DFT results

DFT (r2SCAN) run on intermetallic Pd8Pt11Zn5 (No. 123) finished: reflectance difference between polarizations at 633 nm = 2 points, ⟨ε2^inter⟩ (λ = 800–2500 nm) = 61.6, average C_abs/V of a small sphere in water (λ = 700–1350 nm) = 3.1 μm² per μm³, average C_abs/V of a small sphere in water (λ = 400–700 nm) = 16.0 μm² per μm³
DFT (r2SCAN) run on Be3Zn2SiP2 (Imm2) finished: volumetric mass density = 3.45 g cm⁻³, cohesive energy Ec = 3.27 eV per atom, density of states at the Fermi energy = 0.052 per eV per atom
r²SCAN+D4 with independent particles and HSE06's gap, at long wavelengths run on WS2 (R-3m), gap: HSE06, wavelength: 589, thickness: 500 finished: n(0) (IPA) = 3.20, zero-frequency birefringence at the independent-particle level = 0.731 [observed: WS2 (P63/mmc): size of the birefringence 1.31 (roughly, optically negative, for light of 1,550 nm, by spectroscopic ellipsometry, on exfoliated multilayer flakes); WS2 (layered, uniaxial, P63/mmc): refractive index 2.44 (at 1550 nm, along c, spectroscopic ellipsometry)]
r²SCAN+rVV10 run on rubidium sodium thallium bromide (Rb2NaTlBr6) (No. 225) finished: net magnetic moment μ = 0.00 μB per atom
r²SCAN, of the electrons alone, at long wavelengths run on NbVO5 (Cc) finished: refractive index = 2.182, birefringence δ = 0.186
r²SCAN+rVV10 run on barium manganese antimonide (BaMn2Sb2) (No. 139) finished: volumetric mass density = 5.91 g cm⁻³, energy above the lowest-energy combination of other phases = -92 meV per atom, cohesive energy Ec = 3.69 eV per atom
DFT (r2SCAN) run on Zr3Cd (Pm-3m) finished: volumetric mass density = 7.27 g cm⁻³, energy above the lowest-energy combination of other phases = 18 meV per atom, density of states at the Fermi energy = 0.76 per eV per atom
r²SCAN+rVV10 run on chromium chloride (CrCl2) (No. 58) finished: net magnetic moment μ = 0.00 μB per atom